First-principles data

r2SCAN meta-GGA run on IrO2 [Pa-3, no. 205] finished: DOS within ~0.4 eV of EF = 0.616 states/eV per atom
DFT (PBEsol) run on Al2YB2N5 [Imm2, no. 44] (remark: doubtful) finished: direction-averaged optical dielectric constant = 6.617, directionally averaged long-wavelength refractive index = 2.572
WC run on Au7Rh [Fm-3m] finished: DOS within ~0.2 eV of EF = 0.560 states/eV per atom
DFT (PBEsol) run on Cu2AgBa2 [R-3m, no. 166] finished: lowest zone-centre optic mode frequency (negative when imaginary) = 30.78 cm⁻¹
sX-LDA run on Cs3InP2 [Ibam] finished: calculated Eg = 0.75 eV
HSE06 hybrid DFT run on AlInSc2C [P4/mmm, no. 123] finished: calculated Eg = 0.00 eV
r2SCAN meta-GGA run on Sc2SeP [R3m, no. 160] finished: volume = 19.8 Å³ per atom
PET-MAD-S 1.6 (machine-learned potential) run on AgPdRhHf [Pmmm, no. 47] (remark: without LO-TO splitting) finished: ω_max(Γ) = 206 cm⁻¹
PET-OMat-S+D3(BJ) (machine-learned potential) run on Rb2PdS2 [Immm] finished: lowest zone-centre optic mode frequency (negative when imaginary) = 61.58 cm⁻¹
DFT (PBEsol) run on ZnBeMg2Se4 [I-42m, no. 121] finished: C13 = 47.65 GPa, C33 = 85.68 GPa, C44 = 28.04 GPa, Poisson's ratio (Voigt–Reuss–Hill average) = 0.326, speed of sound (longitudinal, polycrystalline) = 4.689 km s⁻¹, transverse acoustic velocity vT in polycrystalline form = 2.384 km s⁻¹
DFT (PBEsol) run on AgRbSe [P4/nmm, no. 129] finished: electron effective mass m* = 0.11 mₑ
r2SCAN meta-GGA run on TiSc2C2 [C2/c, no. 15], using the Sc2VC2 cell parameters (remark: doubtful) finished: e-ph coupling constant = 0.173, mean free path of electrons at room temperature = 7.069 nm
DFT (PBEsol) run on AlZr3C2N2 [P3m1, no. 156] finished: DOS within ~0.2 eV of EF = 0.241 states/eV per atom, polycrystalline shear modulus in the Voigt-Reuss-Hill approximation = 60.01 GPa, Hill-averaged Young's modulus = 162.8 GPa, C11 = 230.2 GPa, C12 = 196.7 GPa, C13 = 106.3 GPa
DFT (PBEsol) run on Al4PAs2Sb [R3m] (remark: without LO-TO splitting) finished: ω_max(Γ) = 422 cm⁻¹
r2SCAN meta-GGA run on MgFe2SiP [I4mm] finished: lowest zone-centre optic mode frequency (negative when imaginary) = 186.1 cm⁻¹
DFT (PBEsol) run on Ag2O [Fm-3m, no. 225] finished: volume = 15.0 Å³ per atom; vs experiment: Ag2O (Pn-3m): volume = 17.50 Å³/atom (diffraction)
GFN1-xTB (tight binding) run on 1T-TiS2 [P-3m1], -2% uniaxial strain along [11-20] (remark: doubtful: it relaxed to a cell whose proportions differ from the given one's by over 8%) finished: lowest zone-centre optic mode frequency (negative when imaginary) = 228.6 cm⁻¹
r2SCAN meta-GGA run on Zn4Pt3Pd [P4/mmm, no. 123] (remark: without LO-TO splitting) finished: ω_max(Γ) = 216 cm⁻¹
DFT (PBEsol) run on VCu3S3Se [R3m, no. 160] finished: calculated smallest direct gap = 1.352 eV
r2SCAN meta-GGA run on Sc2Ru2Al [Immm], -0.8% biaxial strain in the (001) plane finished: DOS within ~0.2 eV of EF = 0.663 states/eV per atom, energy difference ΔE with respect to the unstrained lattice = 1.978 meV atom⁻¹, ⟨σ∥⟩ (tension positive) = -2.166 GPa
PBEsol+U+SOC run on ZnKP [P-6m2, no. 187] finished: calculated Eg = 0.87 eV
HSE06 hybrid DFT run on GaAlNP [R3m], -1% biaxial strain in the (0001) plane finished: volume = 15.2 Å³ per atom
BEEF-vdW run on SrCuAgGeS3Se [P1], at 8 GPa finished: calculated smallest direct gap = 0.822 eV
r2SCAN meta-GGA run on IrTi3Sc2 [R-3m, no. 166] finished: DOS within ~0.2 eV of EF = 1.018 states/eV per atom, spin polarization P close to the Fermi level = -11.92 %, max. atomic spin moment ms = 0.742 μB
HSE06 hybrid DFT run on Cs2TeI6 [Fm-3m] finished: formation enthalpy = -0.98 eV per atom
DFT-LDA run on Li2Mg2SbBi [P4mm, no. 99] finished: volume = 23.3 Å³ per atom
HSE06 hybrid DFT run on Al4Cd3ZnAs4O4 [P1, no. 1] finished: volume = 18.3 Å³ per atom
DFT (PBEsol) run on Mn2Sc3Mg [P4/mmm, no. 123], using the MgSc3Ru2 cell parameters finished: DOS within ~0.2 eV of EF = 1.234 states/eV per atom, spin polarization P close to the Fermi level = -60.63 %, max. atomic spin moment ms = 1.941 μB
PET-OMat-S (machine-learned potential) run on Rb4Li4Te3Se [I4mm] finished: compression modulus = 18 GPa
DD-r2SCANH run on Ta2O5 [Cmmm, no. 65], pressure: 9 GPa finished: calculated smallest direct gap = 5.104 eV; vs experiment: Ta2O5 (Amm2) at ambient pressure: band gap = 4.0 eV (powder, diffuse reflectance)
v2-sregTM run on gamma-MoC [P-6m2, no. 187], +3% (10-10) biaxial strain, out-of-plane dimension fixed finished: DOS within ~0.2 eV of EF = 0.222 states/eV per atom, avg. Fermi velocity vF = 5.162 10⁵ m/s
HSE06 hybrid DFT run on Ga6AuLa [P4/mmm, no. 123], biaxially strained by -1% in the (100) plane finished: calculated Eg = 0.00 eV